First-principles data

We ran DFT (r2SCAN) on InScTe2 in #160 (remark: doubtful: it includes the strain energy of another functional's geometry) and found that its formation energy is -1.0 eV/atom.

We ran DFT-LDA on W2CoIr in Pmma (1 + 1 superlattice) (remark: doubtful: it includes the strain energy of another functional's geometry) and found that its formation energy is -0.1 eV/atom.

When BaO3Sb in #12 is calculated with hybrid DFT (HSE06), the formation energy is -2.1 eV/atom.

We ran mBEEF on MnFeNi4GaSi in P4/mmm (1 + 1 superlattice) (remark: doubtful: it includes the strain energy of another functional's geometry) and found that its formation energy is -0.4 eV/atom.

When CGa2NZr6 in #12 (1 + 1 superlattice) is calculated with SevenNet-0 (machine-learned potential), the formation energy is -0.9 eV/atom.

When ordered InSe0.5S0.5 in #10 (1 + 1 superlattice) is calculated with vdW-DF3-opt1 (remark: doubtful: it relaxed to a cell whose proportions differ from the given one's by over 8%), the formation energy is -0.6 eV/atom.

We ran DFT (PBEsol) on LiMg2Y in #123 (3 + 3 superlattice) and found that its formation energy is -0.1 eV/atom.

We ran hybrid DFT (HSE06) on CrP in #194 and found that its formation energy is -0.1 eV/atom. As measured, CrP (Pnma) has a formation enthalpy of -124.2 kJ/mol (298.15 K, chemical vapour transport equilibria).

We ran DFT (r2SCAN) on TaCuNiPd in P21/m (1 + 1 superlattice) and found that its formation energy is -0.2 eV/atom.

We ran hybrid DFT (HSE06) on AsBiGa2 in #115 (remark: doubtful: it includes the strain energy of another functional's geometry) and found that its formation energy is -0.2 eV/atom.

When CuNiP4U2 in #115 (1 + 1 superlattice) is calculated with PET-OMat-S (machine-learned potential), the formation energy is -0.7 eV/atom.

We ran mBEEF on AlNbW2 in #123 (remark: doubtful: it includes the strain energy of another functional's geometry) and found that its formation energy is 0.1 eV/atom.

When InPd3 in #221 is calculated with OFR2, the formation energy is -0.4 eV/atom. Experimentally, InPd3 (I4/mmm) has a formation enthalpy of -212.6 kJ/mol, or -0.5509 eV/atom (powder, 320 K, liquid-tin solution calorimetry).

When chalcopyrite CuGaTe2 in I-42d is calculated with DFT-LDA (remark: doubtful: it includes the strain energy of another functional's geometry), the formation energy is -0.1 eV/atom. As measured, it has a formation enthalpy of -168.2 kJ/mol.

We ran hybrid DFT (HSE06) on AsTeY in #62 (remark: doubtful: it includes the strain energy of another functional's geometry) and found that its formation energy is -1.3 eV/atom.

When AgCuAuI2Br2 in P-4 (2 + 2 superlattice) is calculated with MACE-MPA-0 (machine-learned potential) (remark: doubtful: it relaxed to a cell whose proportions differ from the given one's by over 8%), the formation energy is -0.3 eV/atom.

We ran DFT (r2SCAN) on Co2PtCu3 in Amm2 (remark: doubtful: it includes the strain energy of another functional's geometry) and found that its formation energy is 0.0 eV/atom.

We ran WC on CLaNbSi2V in #123 (1 + 1 superlattice) (remark: doubtful: it includes the strain energy of another functional's geometry) and found that its formation energy is -0.6 eV/atom.

We ran DFT (PBEsol) on Al3Co4Si in #123 and found that its formation energy is -0.6 eV/atom.

We ran vdW-DF on LaCoInGaBi in Pmmm (1 + 1 superlattice) and found that its formation energy is -0.3 eV/atom.

We ran DFT (PBEsol) on GaPt2V in #194 and found that its formation energy is -0.4 eV/atom.

We ran MACE-MPA-0 (machine-learned potential) on CoFeNi2Pt2 in #187 (1 + 1 superlattice) and found that its formation energy is -0.1 eV/atom.

When CoIr4Ni2Pt in #115 (2 + 2 superlattice) is calculated with DFT (r2SCAN), the formation energy is 0.1 eV/atom.

When LaYFe2C4 in P1 (2 + 2 superlattice) is calculated with DFT (PBEsol) (remark: doubtful), the formation energy is -0.3 eV/atom.